Computed values

TiNbMo₆ (No. 123) / PBEsol / atomic volume: 15.5 Å^3/atom
In₄GaP₂Sb₃ (No. 160), +2% biaxial strain in the (0001) plane, other dimensions held / r2SCAN / E_strain: 9.045 meV/atom / average in-plane stress (tensile positive): 2.292 GPa
Mo₃Ni (No. 65) / PBEsol / E_f: 0.04 eV per atom
In2GaAl2P3Sb2 (Cm) / r2SCAN (remark: doubtful) / CBM effective mass: 0.12 m_0
Cu₂SiO₄ (No. 122), +1.6% biaxial strain in the (001) plane, other dimensions held / MS-B86bl / DOS within ~0.4 eV of E_F: 0.389 states/eV per atom / spin polarization ratio near the Fermi energy: -68.78 % / max. atomic spin moment m_s: 0.702 μB
CsGaSe₂ (No. 15) / optB86b-vdW / CBM effective mass: 0.27 m_0
zinc-blende InP (F-43m), -1% biaxial strain in the (110) plane / Vashishta (force field) / atomic volume: 25.0 Å^3/atom [measured: unstrained InP (F-43m): volume 25.27 Å³/atom (diffraction)]
Fe2BiSbO8 (Immm), +1.6% uniaxial strain along [100] / HSE06 / atomic volume: 11.5 Å^3/atom
Sc₄Se₃SCl₄ (No. 42) / r2SCAN+D3(BJ) / CBM effective mass: 1.95 m_0
CaLuS₂ (No. 166) / PET-OMat-S (machine-learned potential) / elastic constant C44: 64.53 GPa / Poisson's ratio (Hill): 0.241 / v_L (polycrystal): 5.024 km/s / speed of sound (shear waves, polycrystal): 2.934 km/s / θ_D from elastic constants: 350.8 K
Se₂S (No. 5), +1% biaxial strain in the (010) plane / rVV10 (remark: doubtful: it relaxed to a cell whose proportions differ from the given one's by over 8%; without LO-TO splitting) / maximum zone-center phonon frequency (no LO-TO splitting): 282 cm^-1
Na₂ZrCl₆ (No. 87) / PBEsol / relative permittivity ε_r (electronic contribution, averaged over directions): 2.994 / polarization-averaged long-wavelength refractive index: 1.730 / birefringence Δn (n_e − n_o): 0.013
MgZn₅S₂Se₄ (No. 8) / HSE03 / calculated min. direct gap: 2.523 eV
NbVPd₂ (No. 123) / r2SCAN+SOC / atomic volume: 15.0 Å^3/atom
AlBN₂ (No. 6), +1.2% biaxial strain in the (100) plane / HSE06 / calculated min. direct gap: 4.536 eV
Ti₃S₂O₄ (No. 12) / PBEsol+DMFT / largest paramagnetic-state d-shell local moment at long times: 0.006 μB / highest instantaneous on-site magnetic moment of the d electrons: 1.257 μB
CrGaS₃ (No. 36) / r2SCAN+rVV10 / CBM effective mass: 1.01 m_0
TiZrGe (No. 46) / PBEsol / DOS within ~0.2 eV of E_F: 0.553 states/eV per atom / G_H: 89.05 GPa / Hill Young's modulus E_H: 218.0 GPa / direction-averaged Drude plasma frequency: 3.222 eV / orientation-averaged ρλ product: 18.22 10⁻¹⁶ Ω m² / Poisson's ratio (Hill): 0.224
In₃Al₂As₂Bi₃ (No. 44) / PET-OMAD-S+D3(BJ) (machine-learned potential) (remark: metallic, and in good metals electrons carry most of the heat; the lattice part leaves out scattering by electrons, so may be too high) / frequency of the lowest Γ-point optical mode (negative values denote imaginary frequencies): 22.89 cm^-1 / orientation-averaged phonon thermal conductivity at room temperature: 2.058 W/(m·K) / Tr(κ_L)/3 at room temperature with zero isotopic mass variance: 2.058 W/(m·K)
Y₄Te₃S₄ (No. 12), +1.2% shear strain between [100] and [010] / LDA / calculated band gap: 1.15 eV
TaRuRhCu (Pmmm) / PBEsol / electron-phonon resistivity at 300 K: 26.0 uOhm cm
Pd₅GaP (No. 123) / r2SCAN+rVV10+SOC / E_f: -0.59 eV per atom
AgAl4Si (I41/amd) / LAK / DOS within ~0.4 eV of E_F: 0.276 states/eV per atom
LuScIn₂N₄ (No. 166) / PET-OMat-S+D3(BJ) (machine-learned potential) / elastic constant C44: 79.31 GPa / Poisson's ratio (Hill): 0.271 / v_L (polycrystal): 6.096 km/s / speed of sound (shear waves, polycrystal): 3.417 km/s / θ_D from elastic constants: 488.8 K
Hf₂SnSe₆ (No. 164), +1.5% biaxial strain in the (0001) plane / PET-MAD-S 1.6+D3(BJ) (machine-learned potential) / E_strain: 4.640 meV/atom / average in-plane stress (tensile positive): 1.875 GPa
IrAg₂CuAl₄ (No. 156) / PBEsol / atomic volume: 15.5 Å^3/atom
HfNbSi (No. 46), on the lattice of HfWSi / OFR2 / DOS within ~0.2 eV of E_F: 0.547 states/eV per atom
InGa2BSb3P (Cm), +2% biaxial strain in the (010) plane / r2SCAN+D3(BJ)-ATM / average in-plane stress (tensile positive): 2.233 GPa
BaPtAu4 (Cmmm) / HSE06 / frequency of the lowest Γ-point optical mode (negative values denote imaginary frequencies): 43.93 cm^-1
cubic CaF₂, +2% biaxial strain in the (110) plane / PBEsol (remark: without LO-TO splitting) / maximum zone-center phonon frequency (no LO-TO splitting): 316 cm^-1 [measured: unstrained CaF2 (fluorite, Fm-3m): highest zone-centre phonon 320 cm⁻¹ (Raman spectroscopy)]
Al₂ScPd₂ (No. 12) / LDA / DOS within ~0.2 eV of E_F: 0.395 states/eV per atom
Sr2AuSb (I4/mmm) / SOGGA / atomic volume: 29.0 Å^3/atom